| Compound | Space group | Case | Method | Remark | Theoretical band gap [eV] | observed |
|---|---|---|---|---|---|---|
| 2H delafossite CuGaO<sub>2</sub>(10-10) surface | - | film 10.2 angstroms in thickness | B3LYP+D4 | - | 2.58 | bulk CuGaO2 (delafossite): optical gap 3.6 eV (direct absorption edge) |
| Si<sub>3</sub>GeCSn | P1, triclinic | - | HSE03 | - | 0.71 | - |
| InSb | - | (110)-oriented film, with a thickness of about 9 Å | HSE06@PBE | - | 1.15 | - |
| MgNi<sub>2</sub>O<sub>4</sub> | I4<sub>1</sub>/a, tetragonal | - | mBJ | - | 0.91 | - |
| V<sub>2</sub>N(110) surface | I4<sub>1</sub>/amd, tetragonal | film 5.6 angstroms in thickness | vdW-DF2 | - | 0.00 | - |
| Au<sub>2</sub>O<sub>3</sub>(010) surface | Fdd2, orthorhombic | film 6.4 angstroms in thickness | PBEsol | doubtful: the gap is so narrow that the bands may be crossed or inverted | 0.12 | - |
| SnSiC2 | R3m | (11-20) surface, 10.0 Å film | HSE06@PBE | - | 1.08 | - |
| HfO2 | Pca21 | - | HSE06@PBE | - | 6.30 | HfO2 (P21/c): band gap 5.9 eV |
| InAl<sub>3</sub>N<sub>4</sub> | P3m1, trigonal | - | HSE06@PBE | - | 2.58 | - |
| ZrTiO<sub>4</sub>(010) surface | P2<sub>1</sub>/m, monoclinic | film 3.6 angstroms in thickness | WC | - | 3.50 | bulk ZrTiO4 (alloy, Pbcn): band gap 3.65 eV (diffuse reflectance at room temperature) |
| TaNbO<sub>5</sub>(010) surface | Cm, monoclinic | film 9.6 angstroms in thickness | HSE06 | - | 3.53 | - |
| perovskite KTaO<sub>3</sub> | - | - | PBEsol | - | 2.07 | band gap 3.6 eV (perovskite) |
| GeSi<sub>2</sub>(11-20) surface | P3m1, trigonal | slab thickness 7.8 Å, H-passivated | rSCAN | - | 1.45 | - |
| Ta2O5 | Cmmm | (010) surface, 19.7 Å film | HSE06@PBE | - | 2.91 | Ta2O5 (phase not stated): band gap 4.0 eV (n-type) |
| GaAlNP(11-20) surface | P3m1, trigonal | film 7.0 angstroms in thickness | PBE+D3(BJ) | - | 1.46 | - |
| alpha′-FeCo(110) surface | - | film 9.9 angstroms in thickness | PBEsol | - | 0.00 | bulk FeCo (phase not stated): band gap 0 eV (metallic, no gap) |